First-principles data

crystal  space group  system  experiment  theory  result
Fe2PtNi  I4/mmm  on the lattice of Fe2CoNi  -  GGA-PBEsol  density of states within about 0.2 eV of the Fermi level 0.644 states/eV per atom; mean Fermi velocity 3.834 10⁵ m/s; spin polarisation near the Fermi level -5.86 %; largest spin moment on one atom 2.533 μB; Drude plasma energy (mean over directions) 5.750 eV; Drude plasma energy (in the basal plane) 5.908 eV
MgZn3Cd2O6  Cm, monoclinic  ε_biax = +2% in the (100) plane, all other strains zero  -  GGA-PBE  mean distance to the nearest neighbour 2.059 Å; shortest distance from Cd to its first shell of neighbours 2.222 Å; longest distance from Cd to its first shell of neighbours 2.271 Å
WVGeSi3  P4mm, tetragonal  -  -  SCAN  calculated band gap 0.00 eV
ZrPdS4  P2/m, monoclinic  ε_biax = +2.4% in the (100) plane, all other strains zero  -  rVV10  lowest optical phonon at the zone centre (negative if imaginary) -74.49 cm⁻¹
Y2Sc3N5  C2/m, monoclinic  -  -  MACE-MPA-0+D3(BJ) (machine-learned potential)  volume 12.6 Å³/atom
ordered Ga0.25Al0.75N  Cm, monoclinic  -0.5% (001) biaxial strain  -  GGA-PBE  hole mass (harmonic mean over directions) 0.690 m_e
ordered W0.5Mo0.5S2  Pm, monoclinic  +1% (001) biaxial strain  unstrained W0.5Mo0.5S2 (alloy, P63/mmc): band gap = 1.4 eV (photoluminescence at ambient conditions)  PBE+D3(BJ)  calculated band gap 0.79 eV
CdSnSeTe  Ima2, orthorhombic  -  -  SevenNet-0 (machine-learned potential)  formation energy -0.34 eV/atom